Calculated properties

SnPbHf₂O₆ (space group Amm2), +1% equibiaxial strain in (010) / GLLB-SC (remark: doubtful) / harmonic average of the effective mass of holes over crystal directions 0.748 m0
ScSbO4 (space group P-4m2) / GGA-PBEsol / heat of formation -2.20 eV per atom
SrCaTe₂ (space group R3̄m) / GGA-PBE / calculated minimum direct band gap 2.564 eV
B20 ruthenium monosilicide / GGA-PBE / min. optical phonon freq. at Γ (imag. as negative) 158.1 1/cm
HfZr₂TiN₄ (space group Imm2), -0.75% equibiaxial strain in (001) / PET-MAD-S 1.6 (machine-learned potential) / cell volume per atom 11.2 Å^3/atom
Ag5InSn2 (space group Pmm2) / DFT-LDA / cell volume per atom 18.8 Å^3/atom
BaSrSbCl (space group P4/mmm) / r²SCAN / c44 11.38 GPa / polycrystalline Poisson's ratio ν (Hill average) 0.245 / polycrystalline longitudinal elastic wave velocity vl 3.631 km s⁻¹ / aggregate shear-wave velocity VS 2.110 km s⁻¹ / Debye temperature from elastic constants 208.8 K
LaPbAlNbO₆ (space group F4̄3m) / GGA-PBE / cell volume per atom 12.3 Å^3/atom
Ga₂Al₂SbPAs₂ (space group Aem2) / DFT-LDA / harmonic average of the effective mass of holes over crystal directions 0.148 m0
BiSbSe3, sheet / DFT-LDA (remark: doubtful) / electron affinity (EA) 5.26 eV
Al₂CS (space group R3m), uniaxial [11̄00] strain of +1%, laterally clamped / GGA-PBE / min. optical phonon freq. at Γ (imag. as negative) 146.9 1/cm
2H-MoTe2 (space group P63/mmc), +3% biaxial strain in the (0001) plane / HSE06@PBE / calculated minimum direct band gap 1.286 eV; vs experiment: MoTe2 (P63/mmc): smallest direct gap 1.06 eV (roughly, as the A exciton's energy, at an unstated temperature, by spectroscopic ellipsometry, on exfoliated multilayer flakes)